Computed values

Mg3O5Se (Pnma) | r2SCAN+rVV10 | calculated band gap: 4.45 eV
Be17Mo2 (P63/mmc) | DFT (r2SCAN) | density: 3.54 g/cm³ | energy above competing phases: 10 meV/atom | cohesive energy: 4.14 eV/atom | states at Fermi level: 0.22 per eV per atom
HfBa3Se5 (C2/m) | DFT (r2SCAN) | formation energy: -2.11 eV per atom
FeW2Ti (Fm-3m) | DFT (r2SCAN) | formation energy: 0.25 eV per atom
Ruddlesden-Popper ZrBa2O4 (I4/mmm) | r2SCANh | calculated band gap: 4.47 eV
Bi2Ir3Ta3 (P21/m) | r2SCAN+rVV10 | density: 15.92 g/cm³ | energy above competing phases: 58 meV/atom | cohesive energy: 7.04 eV/atom | states at Fermi level: 0.63 per eV per atom
Sc2Sn3N4 (R-3m) | r2SCAN+rVV10 | energy above competing phases: 148 meV/atom | cohesive energy: 5.09 eV/atom
K2SiO3 (Cmcm) | hybrid DFT (HSE06) | calculated band gap: 5.57 eV
W2MoN6 (P-62m) | DFT (r2SCAN) | volume: 9.5 Å³ per atom
InHg6AgSi4O4F24 (P1), (112) surface | DFT (r2SCAN) (remark: may be polar) | surface energy: 0.55 J/m²
YSn2TaN4 (C2/m) | r2SCAN+rVV10 | density: 6.94 g/cm³ | energy above competing phases: 194 meV/atom | cohesive energy: 5.64 eV/atom
Os5Re4B (P2/m) | DFT (r2SCAN) | formation energy: -0.13 eV per atom
Mn2BaO3 (Fdd2) | DFT (r2SCAN) | largest atomic moment: 3.74 μB | magnetisation: 0.00 T | lead of parallel spins over the best other order: -155.3 meV per magnetic atom [experiment: Mn2BaO3 (monoclinic low-temperature antiferromagnetic phase, C2/m): ordered moment 4.7 μB (for Mn, neutron powder diffraction)]
SnBaSb2S6 (C2/c) | r2SCAN+rVV10 | density: 4.25 g/cm³ | energy above competing phases: 43 meV/atom | cohesive energy: 3.80 eV/atom
Be2Sc2C2S (P63/mmc), (20-21) surface | DFT (r2SCAN) (remark: may be polar) | surface energy: 1.43 J/m²
FeBiO3 (Cc) | DFT (r2SCAN) | largest altermagnetic splitting: 0.13 eV | mean altermagnetic splitting: 0.030 eV | lead of the best altermagnetic order over the best other: 14.4 meV per magnetic atom
In3YO6 (Pmc21) | DFT (r2SCAN) | density: 6.90 g/cm³ | energy above competing phases: 65 meV/atom | cohesive energy: 5.13 eV/atom
ZrLaO2 (P1) | DFT (r2SCAN) | net magnetic moment: 0.00 μB per atom
BiSb (R3m), no spin | r2SCAN+rVV10 | volume: 33.2 Å³ per atom
CuLu3O6 (P-1) | r2SCAN+U | net magnetic moment: 0.00 μB per atom
ordered Mg0.25Hg0.75Te (P-43m), (100) surface | r2SCAN+rVV10 | surface energy: 0.23 J/m²
CaMnBi2 (P4/nmm) | DFT (r2SCAN) | density: 7.53 g/cm³ | energy above competing phases: -13 meV/atom | cohesive energy: 2.98 eV/atom | states at Fermi level: 0.23 per eV per atom
In2WO3 (Pmmm) | DFT (r2SCAN) | volume: 16.7 Å³ per atom
YFe2Ge2 (I4/mmm), no spin | DFT (r2SCAN) | volume: 15.8 Å³ per atom